crystal, space group, system, theory, remark, bulk modulus B0 [GPa], measured
NbSi₂C₃, P3m1, -, PET-OMat-S (machine-learned potential), -, 192, -
Mg₂B, P-3m1, -, GGA-PBEsol, -, 66, -
Pd₂YAs₂, P-3m1, -, HSE, -, 107, -
Ir₆Co₂Fe, P-31m, -, SevenNet-l3i5 (machine-learned potential), not the ground state, 224, -
NaCl-type SnAs, -, at 3 GPa, PET-OMAD-S (machine-learned potential), -, 83, -
MnCo7, Fm-3m, -, MEAM (force field), -, 193, -
Ca₂Sb₂O₇, C2/m, -, PET-OMat-S (machine-learned potential), -, 80, "Ca2Sb2O7 (Imma): bulk modulus = 154.6 GPa (295 K, high-pressure X-ray diffraction to 9.23 GPa)"
AuTi₂B₂, Cmmm, -, GGA-PBEsol, -, 209, -
InCo₅, P-62m, -, GGA-PBEsol, -, 185, -
NbGeP, P4/nmm, -, HSE, -, 172, -
AlLaO₃, P2₁/m, -, r²SCAN, -, 128, AlLaO3 (R-3c): bulk modulus = 190 GPa
AlCo₄Si₃, Im-3m, -, PET-OMat-S (machine-learned potential), -, 190, -
ZrTiSi, P4/nmm, -, GGA-PBEsol, -, 142, -
InAuTi, F-43m, -, GGA-PBEsol, -, 119, -
NiTaB₄, Cmmm, -, GGA-PBEsol, -, 286, -
Al₅InSb₆, R3, -, GGA-PBEsol, -, 52, -